Computed values

* cubic diamond (C), biaxial ε_∥ = +1.6%, (001) plane: GW (G₀W₀@PBE) calculated lowest direct bandgap 6.924 eV; vs measured: unstrained C (diamond, Fd-3m): smallest direct gap 7.0 eV (approximate, optical spectrum threshold)
* rock-salt RbBr, pressure: 1.5 GPa: HSE06@PBE calculated lowest direct bandgap 5.698 eV; vs measured: RbBr (Fm-3m) at ambient pressure: band gap 7.7 eV (single crystal)
* monoclinic GaAl2P2Sb (space group Cm, No. 8), fixed GaAl2P2As cell: r2SCAN+D3(BJ) calculated lowest direct bandgap 0.817 eV
* alpha-quartz SiO2 (space group P3121), at 8 GPa: GW (G₀W₀@PBE) calculated lowest direct bandgap 9.459 eV; vs measured: SiO2 (P42/mnm) at ambient pressure: optical gap 8.75 eV (single crystal, 290 K, optical absorption threshold)